Simulation summary

* orthorhombic BBaPd4 [#62], point defect Pt(Pd) (11-fold site), 1 out of 16: r2SCAN+SOC density of states within about 0.4 eV of the Fermi energy 0.282 states/eV per atom
* monoclinic C9Ge5Si2 [#6], point defect Li(Si) (next to 1 C), dopant: Li, 25%: GFN1-xTB (tight binding) (remark: doubtful: it relaxed to a cell whose proportions differ from the given one's by over 8%) density of states within about 0.4 eV of the Fermi energy 0.225 states/eV per atom
* cubic CaLa2O4 [#227], point defect N(O), 1 out of 32: r²SCAN (remark: doubtful) largest single-site spin moment (m_max) 0.791 μB
* zircon-type scandium vanadate [#141], point defect Ta(V), 1 out of 6: GGA-PBEsol calculated largest eigenvalue gap in the neighborhood of the Fermi level 2.737 eV, calculated energy gap between occupied and unoccupied states 2.737 eV [experiment: undoped ScVO4 (I41/amd): optical gap = 3.49 eV (77 K, lowest band of the luminescence excitation spectrum)]